First-principles data

## pyrite-type nickel disulphide (Pa3̄), neutral S vacancy, 24-atom host supercell, Ni-rich regime
PBE results
remark: doubtful: it includes the strain energy of another functional's geometry
ΔEf: 0.25 eV

## ordered Sc₀.₅In₀.₅N, film with its surfaces parallel to the (110) planes, around 9 Å thick, {100} surface in the parent cubic setting, substitutional Al on the outermost Sc sites
PBE results
EA: 4.05 eV

## elemental antimony, film with its surfaces parallel to the (101̄1) planes, approximately 11 Å thick
RPBE results
remark: doubtful: a label or description may not fit the structure that was computed
WF: 4.19 eV

## monoclinic Sc₂B₂S₅O (C2)
PBE results
computed bandgap: 1.16 eV

## GeSiO4 (C2221), Fe substituting for Si, 1 in 4
r2SCAN results
total magnetic moment per cell: 4 μ_B
highest spin magnetic moment among all atomic sites: 3.232 μ_B

## In₂GaSe₃, ultrathin sheet
SCAN results
remark: doubtful
EA: 4.38 eV

## monoclinic ordered Ta₀.₅Nb₀.₅C (C2)
PET-OMat-S (machine-learned potential) results
heat of formation: -0.15 eV/atom

## L12 ScPt3 (Pm-3m), (111) surface, 9.2 Å film
PBE results
mean NN distance: 2.784 Å
slab thickness d between the centres of the outermost atoms: 6.949 Å
shortest nearest-neighbor distance: 2.747 Å

## rhombohedral ordered In₀.₅Al₀.₅Sb (R3m), (112̄0)-oriented surface, 9.0 Å slab
r2SCAN results
computed bandgap: 0.99 eV

## rhombohedral InGaSbBi (R3m), neutral Sb vacancy, 28 atoms per supercell, pure elements as reference
PBEsol results
ΔEf: 1.26 eV

## hexagonal TiCu (P6̄m2), (112̄0)-oriented surface, 4.1 Å slab
PBEsol results
electronic DOS in a window of about ±0.2 eV centered on the Fermi energy: 1.346 states/eV per atom

## orthorhombic YScInN₃ (Imm2), (1 0 0)-oriented surface, 10.0 Å slab
PBE results
mean NN distance: 2.171 Å
slab thickness d between the centres of the outermost atoms: 8.446 Å
shortest nearest-neighbor distance: 2.052 Å

## tetragonal niobium monophosphide (I4₁md)
LDA results
heat of formation: -1.12 eV/atom

## orthorhombic LaNiAlSb (Pmn2₁)
LDA results
remark: doubtful: it includes the strain energy of another functional's geometry
heat of formation: -0.51 eV/atom

## sudburyite (PdSb) (P63/mmc)
PBEsol results
lattice parameter a: 4.086 Å
unit-cell parameter c: 5.571 Å
expt.: a = 4.075, c = 5.591 Å (diffraction)

## CdZn3O4 (Cm), (010) surface, 5.0 Å film
PBE0@PBE results
computed bandgap: 3.63 eV
expt.: CdZn3O4 (alloy, P63mc): band gap 2.46 eV (film, near-band-edge luminescence)

## YHg (Pm-3m), neutral Hg vacancy, 32-atom cell, Y-rich
PET-MAD-S 1.6 (machine-learned potential) results
ΔEf: 0.55 eV

## orthorhombic TiWO₅ (Pmn2₁)
PET-MAD-S 1.6 (machine-learned potential) results
bulk modulus: 142 GPa

## monoclinic Ta₂Nb₂AsP₃ (C2), Si dopant on a P site (next to 4 Nb and 2 Ta), doped with 16.7% silicon
PBE results
remark: doubtful
electronic DOS in a window of about ±0.4 eV centered on the Fermi energy: 0.322 states/eV per atom

## hexagonal Ti₆BSn₂ (P6̄2m), Al dopant on a Sn site, substituted fraction x = 1/6
PBE results
substitution energy E_sub: 0.45 eV

## L10 CoPt, neutral Pt vacancy, 32-atom host supercell, Co-rich regime
LDA results
remark: doubtful: it includes the strain energy of another functional's geometry
ΔEf: 2.49 eV

## IrPtSi2 (Pmc21), neutral Si vacancy (next to 4 Ir, 2 Pt and 2 Si), 32-atom cell, from the pure elements
vdW-DF-C09 results
remark: doubtful: it includes the strain energy of another functional's geometry
ΔEf: 3.31 eV

## orthorhombic Li₂PdO₂ (Immm), (0 1 0)-oriented surface, 7.6 Å slab
HSE06@PBE results
EA: 2.69 eV

## diamond-cubic Ge (Fd-3m), (001) surface, 12.8 Å film, hydrogen-capped
PBE results
valence band maximum below the vacuum level: 4.65 eV

## hexagonal gallium monosulfide (P6̄m2)
HSE06@PBE results
computed smallest valence-to-conduction band gap at the same k-point: 2.396 eV
expt.: GaS (P63/mmc): smallest direct gap 2.83 eV (single crystal, 298 K, E0 reflection peak at zone centre, possibly excitonic, same for both polarizations)

## rhombohedral GaBP₂ (R3m), (112̄0)-oriented surface, 7.0 Å slab
HSE06@PBE results
EA: 4.33 eV

## orthorhombic diniobium pentoxide (Pmmn), (0 1 0)-oriented surface, 6.4 Å slab
PBE results
remark: doubtful: it includes the strain energy of another functional's geometry
specific surface energy: 0.53 J m-2

## MnP-type palladium monosilicide (Pnma), (0 1 0)-oriented surface, 5.2 Å slab
PBE results
electronic DOS in a window of about ±0.2 eV centered on the Fermi energy: 0.390 states/eV per atom

## rhombohedral chromic sulfide (R3̄), neutral interstitial B atom, calculated in a cell of 30 atoms
PBEsol results
largest host-atom relaxation distance: 0.509 Å

## trigonal MgCdZnO₃ (P3m1), (112̄0)-oriented surface, 6.2 Å slab
PBEsol results
EA: 4.24 eV

## MgPb2S2Se (C2/m), neutral Pb vacancy, 30-atom cell, from the pure elements
LDA results
remark: doubtful: the cell isn't fully relaxed
ΔEf: 1.90 eV

## monoclinic GaScO₃ (C2/m)
PBE results
cell volume per atom: 12.1 Å^3/atom